DFT results

Q: What does PET-OMat-S (machine-learned potential) give for Ag1 Al4 Mg1 in C2/m, monoclinic?
A: The lowest optical phonon at the zone centre (negative if imaginary) is 75.12 cm⁻¹.

Task: estimate the vdW-DF-C09 result for carbon monoxide in P213, cubic.
Answer: calculated band gap 5.35 eV

Task: estimate the r2SCAN result for In2 O7 Ti2 in C2/m, monoclinic.
Answer: mean electronic relative permittivity 4.180 and long-wavelength refractive index (mean over directions) 2.045

Task: estimate the PBEsol result for I3 In2 Na1 in Immm, orthorhombic (-4.5% biaxial strain in the (010) plane).
Answer: volume 34.6 Å³/atom

Q: What does PET-OMat-S (machine-learned potential) give for B2 Co3 Ga2 in Cmmm, orthorhombic?
A: The formation energy is -0.21 eV/atom.

Q: What does OFR2 give for barium diazenide in C2/c, monoclinic?
A: The volume is 17.8 Å³/atom.
In experiments on it, the volume is 18.37 Å³/atom (295 K, diffraction).

Q: What does r2SCAN+D3(BJ) give for SnPtS2Te2 in P3m1 (-1% biaxial strain in the (0001) plane)?
A: The density of states within about 0.2 eV of the Fermi level is 0.225 states/eV per atom, the energy relative to the unstrained cell is 1.877 meV/atom and the mean in-plane stress, positive in tension is -1.240 GPa.

Task: estimate the r2SCAN result for Au1 Ca1 Ga1 La1 in F-43m, cubic.
Answer: density of states within about 0.2 eV of the Fermi level 0.590 states/eV per atom and mean Fermi velocity 5.085 10⁵ m/s